DFT results

Within HSE06 hybrid DFT, D019 Ni3In is found to have an electronic density of states near the Fermi level (within about 0.2 eV) of 0.368 states/eV per atom, a spin polarisation near the Fermi level of -28.98 % and a maximum atom-resolved spin moment of 0.632 Bohr magnetons. Sn2NbSe3Te3 [P3m1] was studied in r²SCAN+rVV10, where its electronic density of states near the Fermi level (within about 0.2 eV) equals 0.464 states/eV per atom. Mn2Fe5Ni3 [P2/m] was studied in GGA-PBEsol (remark: doubtful), where its electronic density of states near the Fermi level (within about 0.2 eV) equals 0.969 states/eV per atom, its spin polarisation near the Fermi level equals -4.41 % and its maximum atom-resolved spin moment equals 2.482 Bohr magnetons. Within SCAN, ordered Ge0.5Sn0.5OBr [P4mm] is found to have an electronic density of states near the Fermi level (within about 0.2 eV) of 0.495 states/eV per atom. ZrPt2SSe5 [P3m1] was studied in DFT-LDA, where its electronic density of states near the Fermi level (within about 0.2 eV) equals 0.165 states/eV per atom. Within TM, FeB [Pnma] is found to have an electronic density of states near the Fermi level (within about 0.2 eV) of 0.717 states/eV per atom, a spin polarisation near the Fermi level of -65.13 % and a maximum atom-resolved spin moment of 1.247 Bohr magnetons. As measured, it has an ordered moment of 1.1 μB (for Fe, 4 K, magnetisation). Within rVV10, Mn2CoGe [P4/mmm] (+3% biaxial (001) strain at constant perpendicular cell length) is found to have an electronic density of states near the Fermi level (within about 0.2 eV) of 0.917 states/eV per atom, an average Fermi velocity of 1.914 10⁵ m/s, a spin polarisation near the Fermi level of -17.03 %, a maximum atom-resolved spin moment of 2.374 Bohr magnetons, a magnetocrystalline anisotropy energy (positive for an easy axis) of 0.076 meV atom⁻¹ and a magnetocrystalline anisotropy energy per unit volume (positive values favor an easy axis) of 0.939 MJ/m³. HfSnS4 [C2/m] was studied in DFT-LDA, where its electronic density of states near the Fermi level (within about 0.2 eV) equals 0.145 states/eV per atom. Mo2CrNiN [P4/mmm] was studied in GGA-PBEsol, where its electronic density of states near the Fermi level (within about 0.2 eV) equals 1.044 states/eV per atom. Within r2SCAN meta-GGA, ordered Zr1.5Ti1.5Pb [P-6m2] is found to have an electronic density of states near the Fermi level (within about 0.2 eV) of 0.989 states/eV per atom. Within WC, NiMoCl6 [R-3] is found to have an electronic density of states near the Fermi level (within about 0.2 eV) of 0.482 states/eV per atom and a maximum atom-resolved spin moment of 1.290 Bohr magnetons. AgCu5P [P4/mmm] ((100)-plane biaxial strain: +2.4%) was studied in LAK, where its electronic density of states near the Fermi level (within about 0.2 eV) equals 0.326 states/eV per atom. Within HSEsol, Ti2Mo5Co [Pmmm] (uniaxial [100] strain of +1%) is found to have an electronic density of states near the Fermi level (within about 0.2 eV) of 0.543 states/eV per atom, a spin polarisation near the Fermi level of 20.10 % and a maximum atom-resolved spin moment of 1.796 Bohr magnetons. Within HSE06+D3(BJ), NbMoS4 [P2/m] is found to have an electronic density of states near the Fermi level (within about 0.2 eV) of 0.343 states/eV per atom. Within BEEF-vdW, V6CuCo [Pm-3] (remark: doubtful: the average over energy may be far from the value at the Fermi level itself, and can even change the other way) is found to have an electronic density of states near the Fermi level (within about 0.2 eV) of 1.141 states/eV per atom. Within DFT-LDA, AgInGa5 [P4/mmm] (+2.4% biaxial (110) strain at constant perpendicular cell length) is found to have an electronic density of states near the Fermi level (within about 0.2 eV) of 0.390 states/eV per atom.